Simulation summary

Within DFT (PBEsol), Fe₂Co₃Ni₃ (space group P4̄m2) is found to have a magnetization M of 1.51 μ_B/atom.

ordered Cs₀.₅Na₀.₅SnCl₃ (space group P4/mmm) was studied in PET-OMat-S (machine-learned potential), where its E_form equals -1.47 eV/atom.

PbCO3 (space group R3m) was studied in DFT (r2SCAN) (remark: without LO-TO splitting), where its highest optical phonon frequency at Γ equals 1381 cm-1. In experiments on PbCO3 (Pnma), the highest zone-centre phonon is 1477 cm⁻¹ (298 K, Raman spectroscopy).

Within SevenNet-0 (machine-learned potential), GdAlO₃ (space group P3m1) (remark: without LO-TO splitting) is found to have a highest optical phonon frequency at Γ of 758 cm-1.

CdInAlO4 (space group Imma) was studied in DFT (PBE), where its E_form equals -1.91 eV/atom.

InGaN2 (space group P3m1) (at 3 GPa) was studied in GFN1-xTB (tight binding), where its atomic volume equals 14.5 A^3/atom.

Within DFT (PBE), a two-dimensional crystal of VS₂ (remark: doubtful: the gap is so narrow that the bands may be crossed or inverted) is found to have a theoretical E_gap of 0.05 eV.

Within rev-vdW-DF2, BiMnTe₃ (space group C2/m) is found to have a density of 7.177 g cm⁻³, a mean NN distance of 2.760 angstrom, a lattice parameter along the a axis of 7.323 angstrom, a b-axis lattice constant of 12.53 angstrom, a c of 6.833 angstrom and a lattice parameter β (conventional cell) of 107.3 °.

NbTaMo2 (space group Fm-3m) (on the lattice of NbWMo2) was studied in DFT (PBEsol), where its softest optical mode frequency at q = 0 (negative if unstable) equals 198.8 cm-1.

A two-dimensional crystal of CuBr (at the lattice parameters of CuI) was studied in DFT (PBEsol), where its mean NN distance equals 2.407 angstrom, its height difference Δz between the highest and lowest atoms equals 3.404 angstrom and its mean distance d_avg of the 4 nearest atoms from the Br site equals 2.515 angstrom.

CoPt (space group P63/mmc) was studied in PET-OMat-S (machine-learned potential), where its bulk modulus equals 201 GPa.

Ta4CN (space group P31m) was studied in SevenNet-0 (machine-learned potential), where its Voigt–Reuss–Hill shear modulus equals 75.88 GPa, its VRH Young's modulus equals 208.7 GPa, its single-crystal elastic constant C11 equals 376.3 GPa, its single-crystal elastic constant C12 equals 228.0 GPa, its single-crystal elastic constant C13 equals 230.6 GPa and its single-crystal elastic constant C33 equals 372.0 GPa.

Within DFT (PBEsol), PtCu₂Al₃ (space group Fmm2) is found to have an atomic volume of 14.0 A^3/atom.

Within MS2, PtMoSe₄ (space group P3m1) (remark: doubtful: it includes the strain energy of another functional's geometry) is found to have an E_form of -0.32 eV/atom.

Sr₂CoBi₂O₆ (space group Cmmm) was studied in DFT (r2SCAN), where its maximum spin magnetic moment on a single atom equals 2.370 μ_B.

ordered Sn₀.₅Si₀.₁₂₅Ge₀.₃₇₅ (space group Pm) was studied in DFT (PBEsol) (remark: doubtful: it includes the strain energy of another functional's geometry), where its E_form equals 0.11 eV/atom.

ordered PbSe₀.₅Te₀.₅ (space group R3̄m) was studied in DFT (PBE), where its theoretical minimum vertical band gap equals 0.641 eV. Measurements on PbSe0.5Te0.5 (alloy, Fm-3m) find a band gap of 0.3 eV (300 K, optical gap).

In3GaO6 (space group R3) (+1.5% shear strain between [11-20] and [0001]) was studied in DFT (LDA), where its electron effective mass m* equals 0.14 m₀.

Within r²SCAN+SOC, MgSnSiO₅ (space group Amm2) (+2.4% strain applied along the [001] axis) is found to have an electron effective mass m* of 0.37 m₀.

AuCu₅I₆ (space group P3m1) (under biaxial strain of +2% in the (112̄0) plane, other dimensions fixed) was studied in DFT (PBEsol), where its mean NN distance equals 2.631 angstrom, its smallest first-neighbour distance of copper equals 2.609 angstrom and its first-shell Cu bond distance (max.) equals 2.637 angstrom.

HfSiO4 (space group P2/c) (at 8 GPa) was studied in DFT (PBEsol), where its electron effective mass m* equals 1.48 m₀.

Within AM05, LuAuGe (space group P6₃mc) is found to have an atomic volume of 19.4 A^3/atom. As measured, it has a volume of 19.68 Å³/atom (diffraction).

Within HSE06@PBE, ordered Ga₀.₇₅Al₀.₂₅N (space group Cm) (+2.4% strain applied along the [001] axis) is found to have a theoretical E_gap of 3.57 eV. Experimentally, Ga0.75Al0.25N (alloy, P63mc) has a band gap of 3.95 eV (film, 106 nm, 300 K, spectroscopic ellipsometry).

alpha-Li₃N was studied in DFT (r2SCAN), where its theoretical minimum vertical band gap equals 1.740 eV.

GeBi₃InTe₇ (space group P3m1) was studied in vdW-DF2 (remark: doubtful: it includes the strain energy of another functional's geometry), where its E_form equals -0.16 eV/atom.

PtNiSi (space group I4̄m2) was studied in DFT (PBEsol), where its density of states within about 0.2 eV of the Fermi energy equals 0.502 states/eV per atom and its mean carrier speed at the Fermi energy equals 5.712 10⁵ m/s.

ordered GaSe₀.₇₅S₀.₂₅ (space group P3m1) was studied in PBE+D3(BJ), where its softest optical mode frequency at q = 0 (negative if unstable) equals 19.52 cm-1.

Within PBE+D3(BJ), ordered MoSSe₀.₅Te₀.₅ (space group P3m1) (+2.4% (0001) biaxial strain) is found to have an atomic volume of 20.0 A^3/atom.

Within DFT (PBE), LiMg₆InO₈ (space group P4/mmm) (under biaxial strain of +1.5% in the (110) plane, other dimensions fixed) is found to have a mean NN distance of 2.112 angstrom, a smallest first-neighbour distance of magnesium of 2.023 angstrom and a first-shell Mg bond distance (max.) of 2.383 angstrom.

WCrAl₈ (space group C2/m) was studied in DFT (PBEsol), where its theoretical E_gap equals 0.00 eV.

FeAu₂F₈ (space group P2₁/c) was studied in PBE+U, where its maximum spin magnetic moment on a single atom equals 3.810 μ_B.

Ruddlesden–Popper Ba₃Sn₂O₇ was studied in mBJ, where its electron effective mass m* equals 0.43 m₀.